{"formula": "orthorhombic SiGeCl₄", "sg": "Pmn2₁, No. 31", "case": "biaxially strained by +3% in the (100) plane", "xc": "r²SCAN+D3(BJ)", "volume [Å³ per atom]": 30.1}
{"formula": "A15 Ta₃Au", "case": "uniaxial strain ε = +0.5% along [001]", "xc": "SCAN+rVV10", "volume [Å³ per atom]": 17.2, "expt.": "unstrained Ta3Au (Pm-3n): volume = 17.78 Å³/atom (diffraction)"}
{"formula": "tetragonal lead dioxide", "sg": "I4/m, No. 87", "xc": "DFT-PBEsol", "volume [Å³ per atom]": 17.8, "expt.": "PbO2 (P42/mnm): volume = 13.88 Å³/atom (diffraction)"}
{"formula": "monoclinic TeSe₂", "sg": "C2/m, No. 12", "case": "biaxially strained by -3% in the (100) plane", "xc": "HSE06+D3(BJ)", "volume [Å³ per atom]": 28.5}
{"formula": "tetragonal BaScPt₂Zn", "sg": "I4̄m2, No. 119", "xc": "DFT-r2SCAN", "volume [Å³ per atom]": 22.3}
{"formula": "rhombohedral Sn₃S₃Se₂Te", "sg": "R3, No. 146", "xc": "r²SCAN+D3(BJ)", "volume [Å³ per atom]": 25.7}
{"formula": "cubic Sc₂AgIn", "sg": "Fm3̄m, No. 225", "xc": "SevenNet-0 (machine-learned potential)", "volume [Å³ per atom]": 21.8}
{"formula": "MgCdZnSe3", "sg": "Cm", "xc": "SCAN+rVV10", "volume [Å³ per atom]": 25.4}
{"formula": "trigonal NaSrInF₆", "sg": "P312, No. 149", "xc": "DFT-r2SCAN", "volume [Å³ per atom]": 15.9}
{"formula": "akimotoite (magnesium metasilicate)", "case": "uniaxial strain ε = -1.5% along [11̄00]", "xc": "PET-MAD-S 1.6 (machine-learned potential)", "volume [Å³ per atom]": 8.7, "expt.": "unstrained MgSiO3 (R-3): volume = 8.75 Å³/atom (diffraction)"}
{"formula": "trigonal Pb₂SnSe₂Te", "sg": "P3̄m1, No. 164", "case": "biaxially strained by +4.5% in the (101̄0) plane", "xc": "r²SCAN+SOC", "volume [Å³ per atom]": 31.7}
{"formula": "InSn3", "sg": "I4/mmm", "xc": "DFT-r2SCAN", "volume [Å³ per atom]": 27.0}
{"formula": "orthorhombic SnGe₅", "sg": "Imm2, No. 44", "xc": "PET-MAD-S 1.6 (machine-learned potential)", "volume [Å³ per atom]": 24.9}
{"formula": "tetragonal Ga₄NAs₂Bi", "sg": "I4̄2m, No. 121", "xc": "PET-OMat-S (machine-learned potential)", "volume [Å³ per atom]": 21.8}
{"formula": "tetragonal CaIrMnSi₂", "sg": "I4̄m2, No. 119", "xc": "vdW-DF-cx", "volume [Å³ per atom]": 16.3}
{"formula": "rhombohedral InAlO₃", "sg": "R3c, No. 161", "xc": "DFT (LDA)", "volume [Å³ per atom]": 9.8}
{"formula": "tetragonal Al₄P₂AsSb", "sg": "I4̄2m, No. 121", "xc": "DFT (LDA)", "volume [Å³ per atom]": 22.8}
{"formula": "BaSrMg2SeS3", "sg": "Pmm2", "xc": "MS1", "volume [Å³ per atom]": 25.5}
{"formula": "Zr4Si2CN", "sg": "P-3m1", "case": "-2.25% biaxial strain in the (0001) plane", "xc": "DFT-HSE06", "volume [Å³ per atom]": 15.2}
{"formula": "monoclinic GaAl₃As₂PSb", "sg": "Cm, No. 8", "xc": "DFT-PBEsol", "volume [Å³ per atom]": 23.6}
{"formula": "B19 TiPd", "sg": "Pmma, No. 51", "case": "biaxially strained by +1.2% in the (100) plane", "xc": "DFT-PBEsol", "volume [Å³ per atom]": 15.3, "expt.": "unstrained TiPd (Pm-3m): volume = 16.08 Å³/atom (diffraction)"}
{"formula": "cubic RuNi₃Si₈", "sg": "Pm3̄m, No. 221", "case": "biaxially strained by +1.6% in the (001) plane", "xc": "GFN1-xTB (tight binding)", "volume [Å³ per atom]": 15.2}
{"formula": "RbIO3", "sg": "R3m", "xc": "DFT-PBEsol", "volume [Å³ per atom]": 18.0, "expt.": "RbIO3 (Pm-3m): volume = 18.47 Å³/atom (diffraction)"}
{"formula": "tetragonal LaZrCo₂", "sg": "P4/mmm, No. 123", "xc": "HSE12s", "volume [Å³ per atom]": 18.6}